| formula | symmetry | case | method | volume [Å³/atom] | measured |
|---|---|---|---|---|---|
| NiSb2O4 | P42/mbc | - | r²SCAN+U+rVV10 | 14.8 | volume 14.79 Å³/atom (diffraction) |
| ordered Hf0.5Zr0.5Fe2 | F-43m, cubic | - | PBE | 14.3 | - |
| CdMnSe2 | P3m1 | - | r²SCAN | 27.0 | - |
| Sr2Ni5O12 | P-1 | no spin | r²SCAN+rVV10 | 12.0 | - |